Simulation summary

1. Sc₃Bi₂Te (C2/m): hybrid DFT (HSE06) volume per atom 26.3 Å3/atom
2. Pd3TeS3Se2 (Cm): DFT (r2SCAN) (remark: without LO-TO splitting) maximum zone-center phonon frequency (no LO-TO splitting) 279 cm^-1
3. Cs₄TlI₄Cl (I4): PET-OMat-S (machine-learned potential) E_form -1.58 eV atom⁻¹
4. Cs₂SrMnI₄Br₂ (I4/mmm): hybrid DFT (HSE06) E_form -1.70 eV atom⁻¹
5. CoPt3 (Pm-3m), +3% biaxial strain in the (001) plane: DFT (PBEsol) (remark: without LO-TO splitting) maximum zone-center phonon frequency (no LO-TO splitting) 199 cm^-1
6. TiSe₂ (P6₃mc), (0001) biaxial strain, ε_∥ = +1.6%, ε_⊥ = 0: DFT (LDA) density of states within about 0.2 eV of the Fermi energy 0.366 states/eV per atom, total energy per atom referenced to zero strain 3.246 meV/atom, mean in-plane stress (negative in compression) 2.134 GPa
7. Cs2Hg2Br2I3Cl (Pm): DFT (r2SCAN) mean shortest distance from I to any other atom 2.758 angstrom, mean shortest distance from Cl to any other atom 2.475 angstrom
8. Ba₄TeS₃ (Pm3̄m): DFT (LDA) (remark: doubtful: it includes the strain energy of another functional's geometry) E_form -2.02 eV atom⁻¹
9. Ba₂InO₃F (P4/nmm): SevenNet-l3i5 (machine-learned potential) E_form -2.53 eV atom⁻¹
10. WC (Fm3̄m): DFT (LDA) volume per atom 10.0 Å3/atom; vs measured: WC (P-6m2): volume 10.38 Å³/atom (diffraction)
11. SnGeSeTe (P2₁/m), +2% uniaxial deformation along [010]: DFT (LDA) calculated direct gap E_g,dir 0.463 eV
12. BaSr₃Sn₂S₈ (C2): DFT (r2SCAN) m_h* (harmonic average over directions) 0.783 m_0, ω_max(Γ) of the simulation cell 359.9 cm^-1, ΔE_mix vs. Ama2 Sr₂SnS₄ and Ama2 Ba₂SnS₄ 1.640 meV/atom
13. BaIn₂Se₄ (I422): hybrid DFT (HSE06) ω_max(Γ) of the simulation cell 242.7 cm^-1
14. Hf₂Cr₃Mn (R3̄m), +2.4% uniaxial deformation along [112̄0]: LDA (VWN) density of states within about 0.2 eV of the Fermi energy 0.728 states/eV per atom
15. Ge5SSe3Te (R3m): DFT (PBEsol) CBM effective mass 0.13 m_0
16. Mg2HgZnSe4 (P3m1): DFT (PBEsol) CBM effective mass 0.09 m_0